- zinc-blende gallium(III) arsenide (F-43m, cubic): GGA-PBEsol mean phonon thermal conductivity κph at a temperature of 300 K 37.82 W/mK, directionally averaged lattice thermal conductivity at 300 K without isotope scattering 38.60 W/mK [observed: thermal conductivity = 46 W/(m K) (typical value)]
- fcc palladium, -0.75% (111) biaxial strain: optB86b-vdW average volume per atom 14.8 Å³/atom [observed: unstrained Pd (Fm-3m): volume = 14.71 Å³/atom (diffraction)]
- Sc-Pd compound Sc5Pd (C2/m, monoclinic): GGA-PBEsol Hill-averaged shear modulus GH 36.34 GPa, polycrystalline Young's modulus (Hill) 92.06 GPa, Poisson's ratio (Hill) 0.267, polycrystalline longitudinal sound velocity 5.176 km s⁻¹, transverse elastic wave velocity in the polycrystal 2.919 km s⁻¹, Debye temperature (elastic) 347.7 K
- Ta2V2Si4SbP3 (I4mm, tetragonal): SevenNet-0 (machine-learned potential) Debye temperature (elastic) 339.6 K